1. Mg2CdTe3 (Cc, monoclinic): r2SCAN+rVV10 volume 33.8 Å³ per atom
2. Cr2Ta2O11 (R-3m, rhombohedral): r2SCAN+rVV10 volume 14.0 Å³ per atom
3. Ca2NiF6 (P4_2/mnm, tetragonal): r2SCAN+U volume 14.1 Å³ per atom
4. BaN (C2/m, monoclinic): r2SCAN+rVV10 volume 24.0 Å³ per atom
5. Ba2MoF8 (C2/m, monoclinic): r2SCAN+U volume 18.3 Å³ per atom
6. NaGaCr2O8 (C2/m, monoclinic): r2SCAN meta-GGA volume 13.1 Å³ per atom
7. LiYF4 (I41/a): r2SCAN meta-GGA volume 11.9 Å³ per atom [experiment: volume 11.93 Å³/atom (diffraction)]
8. Ba3Cr2O8 (C2, monoclinic): r2SCAN+U volume 15.7 Å³ per atom [experiment: Ba3Cr2O8 (R-3m): volume 15.74 Å³/atom (diffraction)]
9. MgNi2F6 (P-31m, trigonal): r2SCAN+U volume 10.8 Å³ per atom
10. ordered Hg0.2Cd0.8S (R3m, rhombohedral): r2SCAN+rVV10 volume 25.1 Å³ per atom
11. CdGa4Sb4Se (R3m, rhombohedral): r2SCAN+rVV10 volume 28.4 Å³ per atom
12. Ag3Mg4F12 (Im-3, cubic): r2SCAN meta-GGA volume 12.3 Å³ per atom
13. LiH3As2O7 (C2/m, monoclinic): r2SCAN meta-GGA volume 10.3 Å³ per atom
14. Bi6MoO12 (R-3, rhombohedral): r2SCAN meta-GGA volume 15.4 Å³ per atom
15. BaNd2BeO5 (P2_1/c, monoclinic): r2SCAN meta-GGA volume 13.5 Å³ per atom [experiment: volume 13.39 Å³/atom (diffraction)]
16. Ni2SnP (Pnma): r2SCAN meta-GGA volume 14.5 Å³ per atom